DFT results

Ba2CuGeSi2 [Fmmm], neutral Ge vacancy, 24-atom cell; PBEsol; density of states within about 0.4 eV of the Fermi energy 0.467 states/eV per atom
ordered Ta0.5Nb0.5W [P4/mmm], hafnium dopant on a tantalum site (HfTa), 1-in-8 replacement; HSE06; density of states within about 0.4 eV of the Fermi energy 0.706 states/eV per atom
G-phase Al16Co7Ti6, rhodium dopant on a cobalt site (RhCo) (site 1 of 2), 1-in-7 replacement; HLE17; density of states within about 0.4 eV of the Fermi energy 0.718 states/eV per atom
tetragonal BFe2 [I4/mcm]; HSE06; density of states within about 0.4 eV of the Fermi energy 0.301 states/eV per atom; degree of spin polarisation around EF -19.05 %; maximum spin magnetic moment on a single atom 2.817 μ_B [experiment: ordered moment 1.9 μB (tetragonal CuAl2-type, for Fe)]